Calculated properties

PBEsol+D3(BJ) run on ordered In0.5Al0.5Sb (space group R3m, no. 160), tin dopant on an antimony site (Sn(Sb)) (next to 3 Al and 1 In), 1 in 14 (remark: doubtful: it includes the strain energy of another functional's geometry) finished: ΔE_sub = 0.77 eV
r2SCAN+D3(BJ) run on KNa2Cl3 (space group Immm, no. 71) (remark: without LO-TO splitting) finished: maximum zone-center phonon frequency (no LO-TO splitting) = 235 cm^-1
PBEsol run on CoCdAs (space group P4/nmm, no. 129), (100) surface plane, 4.0 Å film finished: work function φ = 4.52 eV
MEAM (force field) run on Fe2Ni (space group P-3m1, no. 164) finished: average volume per atom = 11.6 Å^3/atom
PBE run on ordered Sn0.125Si0.375Ge0.5 (space group P-43m, no. 215) finished: computed energy band gap = 0.18 eV
PBEsol run on HfSiC2 (space group R3m, no. 160), neutral interstitial fluorine atom (F(i)), 28-atom cell finished: maximum atomic displacement in the host lattice = 0.091 angstrom
r2SCAN run on Hf6Zr8ON13 (space group P-1, no. 2) finished: D(E) averaged from about 0.4 eV below to about 0.4 eV above E_F = 0.306 states/eV per atom
PBE run on GdN (space group Fm-3m, no. 225), (001) surface plane, 10.0 Å film finished: surface energy σ = 0.86 J m⁻²
r2SCAN+rVV10 run on BiSbTe3 (space group R3m, no. 160), nanosheet, 2 layers (remark: doubtful) finished: valence band maximum below the vacuum level = 5.00 eV
PBEsol run on rock salt BaO (space group Fm-3m, no. 225), (110) surface plane, 9.9 Å film finished: valence band maximum below the vacuum level = 2.69 eV; vs experiment: BaO (Fm-3m): ionisation energy = 5 eV (photoemission threshold)
r2SCAN run on ordered Si2.5Ge0.5C2 (space group Cm, no. 8), nitrogen dopant on a carbon site (N(C)) (site 4 of 4), 25% N finished: cell length a = 10.65 angstrom, b-axis length = 3.221 angstrom, c-axis length = 7.908 angstrom, mean distance between the dopant and its 4 nearest neighbours = 1.922 angstrom, per-atom volume change ΔV/V_0 = -1.172 %
PBEsol run on ThPdSn (space group F-43m) finished: average volume per atom = 25.2 Å^3/atom
r2SCAN+D3(BJ) run on Zr2Pt3S3Se7 (space group P3m1) finished: D(E) averaged from about 0.4 eV below to about 0.4 eV above E_F = 0.109 states/eV per atom
PBE run on Ti4CN3 (space group R-3m, no. 166) finished: average volume per atom = 9.7 Å^3/atom
GLLB-SC run on ordered Sn0.5Ge0.5Se (space group P2_1/m, no. 11), nanosheet, 1 layer finished: conduction-band effective mass = 0.20 m₀
PBE run on WSBr (space group F-43m, no. 216) finished: cell length a = 10.06 angstrom
PBE run on face-centered cubic Au finished: average volume per atom = 17.9 Å^3/atom; vs experiment: volume = 16.96 Å³/atom (diffraction)
rVV10 run on ordered Ba0.5Sr0.5TiO3 (space group Cm, no. 8), neutral oxygen interstitial (O(i)), 30-atom cell, from the pure elements (remark: doubtful: it includes the strain energy of another functional's geometry) finished: E_form = 1.94 eV
PBE run on ordered TaSnS3Te0.5Se0.5 (space group P3m1, no. 156) finished: D(E) averaged from about 0.4 eV below to about 0.4 eV above E_F = 0.369 states/eV per atom
PBEsol run on MoSiC2 (space group P-4m2, no. 115), antimony dopant on a molybdenum site (Sb(Mo)), 1 in 8 finished: cell length a = 3.119 angstrom, c-axis length = 4.828 angstrom, mean distance between the dopant and its 4 nearest neighbours = 2.172 angstrom, per-atom volume change ΔV/V_0 = 1.070 %
PBE run on NiAs-type CrSe (space group P6_3/mmc, no. 194), (10-10) surface plane, 6.5 Å film (remark: not the ground state) finished: work function φ = 4.55 eV
SevenNet-0 (machine-learned potential) run on TiSiC2 (space group P3m1, no. 156), nitrogen dopant on a carbon site (N(C)) (site 8 of 8), 1 in 24 finished: ΔE_sub = -3.34 eV
PBEsol run on ordered GeS0.2Te0.8 (space group Cm, no. 8) finished: cell length a = 7.278 angstrom, b-axis length = 4.090 angstrom, c-axis length = 16.70 angstrom, mass per unit volume = 6.100 g cm⁻³, mean nearest-neighbour distance = 2.723 angstrom, lattice parameter β (conventional cell) = 97.44 degrees
PBE run on InGaAlN3 (space group Imm2) finished: computed largest energy gap near the Fermi level = 1.365 eV, computed energy gap between occupied and unoccupied states = 1.365 eV
PBE0@PBE run on ordered Hf0.5Zr0.5S2 (space group C2/m, no. 12), nanosheet, 1 layer finished: valence band maximum below the vacuum level = 7.25 eV
PW91 run on In2GaPAs2 (space group Imm2), (100) surface, 6.3 Å film finished: EA = 4.51 eV
PBE run on hcp Lu, (0001) surface plane, 8.0 Å film finished: D(E) averaged from about 0.2 eV below to about 0.2 eV above E_F = 1.747 states/eV per atom
r2SCAN run on TiWGe2Si2 (space group C2) finished: D(E) averaged from about 0.4 eV below to about 0.4 eV above E_F = 0.327 states/eV per atom
PBEsol run on SiC3 (space group R3m, no. 160), oxygen dopant on a carbon site (O(C)) (next to 3 C and 1 Si), under -0.75% of biaxial strain in the (0001) plane ({111} on the underlying cubic axes), 1 in 21 finished: cell length a = 2.799 angstrom, c-axis length = 13.96 angstrom, mean distance between the dopant and its 4 nearest neighbours = 1.998 angstrom, per-atom volume change ΔV/V_0 = -0.681 %
r2SCAN run on ScBiSb2Se6, nanosheet finished: cell length a = 4.006 angstrom, b-axis length = 7.118 angstrom, thickness d from the bottommost to the topmost atom = 6.806 angstrom
TPSS run on ordered In0.5GaAl0.5O3 (space group R3, no. 146) finished: conduction-band effective mass = 0.26 m₀
HSE06@PBE run on SiO2, film with its surfaces parallel to the (10-10) planes, about 7 Å thick, with Se for the outermost O finished: valence band maximum below the vacuum level = 6.83 eV